Calculated properties

formula; space group; case; functional; remark; result; experiment
tetragonal WSi2; I4/mmm; Ga substituting for Si, 25% Ga; GGA-PBE; -; near-Fermi-level density of states (DOS, window half-width ≈ 0.4 eV) 0.280 states/eV per atom; -
tetragonal Ni2B (dinickel boride); I4/mcm; -; MACE-MPA-0 (machine-learned potential); -; volume per atom 9 A^3/atom; volume 8.82 Å³/atom (diffraction)
rhombohedral SrPbF4 (strontium lead fluoride); R-3m; (11-20) slab, 6.3 Å film; GGA-PBE; -; E_vac − E_VBM 5.9 eV; -
orthorhombic platinum silicide (001) surface; -; 14.8 Å film; DFT-LDA; -; near-Fermi-level density of states (DOS, window half-width ≈ 0.2 eV) 0.357 states/eV per atom; -
MgAl7; R-3m; Ag substituting for Mg, 1 in 4; GGA-PBEsol; -; near-Fermi-level density of states (DOS, window half-width ≈ 0.4 eV) 0.396 states/eV per atom; -
PtNiGeSi; -; (010)-oriented film, about 12 Å thick, with Pd for the outermost Pt; GGA-PBE; -; density of states at the Fermi energy 0.511 states/eV per atom; -
rhombohedral ordered Ga0.5Al0.5P (11-20) surface; R3m; 7.8 Å film; WC; doubtful: it includes the strain energy of another functional's geometry; γ_surf 1.0 J/m²; -
rhombohedral ordered Si0.5Ge0.25Sn0.25; R3m; Si(i)[0] center, 52-atom cell; GGA-PBE; -; maximum host-atom displacement 0.123 Å; -
orthorhombic LiCr3O8 (lithium chromium oxide); Pnnm; V(Cr)[0] center (4-fold site), 48-atom cell, from the pure elements; r2SCAN+rVV10; "not the ground state; doubtful: it includes the strain energy of another functional's geometry"; E_f 9.7 eV; -
rhombohedral Zr5CN4; R-3m; V(Zr)[0] center (site 3 of 3), 30-atom cell; GGA-PBEsol; -; near-Fermi-level density of states (DOS, window half-width ≈ 0.4 eV) 0.254 states/eV per atom; -
orthorhombic KMgP (potassium magnesium phosphide); Cmme; Ca(K) center, under -4.5% of biaxial strain in the (110) plane (on the ordered crystal's own axes), 1 in 8; GGA-PBEsol; -; "cell length a 5.970 Å; length of lattice vector b 6.346 Å; length of lattice vector c 7.185 Å; mean dopant-site bond length (CN = 14) 3.421 Å; relative variation of the volume per atom -0.605 %"; -
t-zirconium dioxide; -; -; r²SCAN; -; average electron effective mass 0.83 mₑ; -
monoclinic BiSbSe2Te; C2/m; atomically thin sheet, 1 layer; PBE+D3(BJ); -; "mean NN distance 2.880 Å; distance between the outermost atomic planes 7.286 Å; cell length a 4.140 Å; length of lattice vector b 7.186 Å"; -
trigonal MoSeTe; P3m1; atomically thin sheet, 4 layers; PBE+D3(BJ); -; cleavage energy Ecl 0.7 J/m²; -
orthorhombic ordered LiAgSnSb1.5As0.5; Fmm2; -; PET-OMat-S (machine-learned potential); -; "Voigt–Reuss–Hill shear modulus 13.35 GPa; VRH-averaged elastic modulus E 36.01 GPa; ω_max(Γ) of the simulation cell 249.1 cm^-1; ΔH_mix relative to LiAgSnSb2 (P-4m2) and LiAgSnAs2 (P-4m2) 2.989 meV atom⁻¹"; -
Sc3BiO6; R3; -; GGA-PBEsol; -; volume per atom 13 A^3/atom; -
orthorhombic ordered In0.75Ga0.25P0.5Sb0.5; Fmm2; -; GGA-PBEsol; -; avg. distance from In to its 4 NNs 2.685 Å; -
rhombohedral Ba2PCl; R-3m; -; r²SCAN; -; "cell length a 4.661 Å; length of lattice vector c 22.64 Å; crystallographic density Dx 3.989 g/cm³; mean NN distance 3.234 Å; minimum interatomic distance 3.177 Å"; a = 4.63, c = 22.71 Å (anti-α-NaFeO2 type), density 4.01 g/cm³ (anti-α-NaFeO2 type)
monoclinic Al5GaPAs2Sb3; Pm; -; PET-OMat-S (machine-learned potential); -; "polycrystalline longitudinal elastic wave velocity vl 5.077 km s⁻¹; vt (polycrystal) 2.925 km s⁻¹; Debye temperature (elastic) 325.5 K"; -
trigonal YScAlN3 (yttrium scandium aluminum nitride); P3m1; (11-20) slab, 4.8 Å film; GGA-PBE; doubtful: it includes the strain energy of another functional's geometry; γ_surf 2.4 J/m²; -
monoclinic PbSnO2Cl2; Pc; atomically thin sheet, 2 layers; rev-vdW-DF2; -; "mean NN distance 2.220 Å; distance between the outermost atomic planes 14.30 Å; average spacing between neighboring layers 8.363 Å"; -
α-gallium(III) nitride; -; N(i)[0] center, 36-atom cell, N-rich; DFT-LDA; doubtful: it includes the strain energy of another functional's geometry; E_f 4.1 eV; -
hexagonal Ti3VWSi3 (titanium vanadium tungsten silicide); P6322; -; GGA-PBE; -; volume per atom 15 A^3/atom; -
tetragonal PbSnO2 (lead tin oxide); P4mm; atomically thin sheet, 3 layers; rev-vdW-DF2; doubtful; E_vac − E_VBM 5.6 eV; -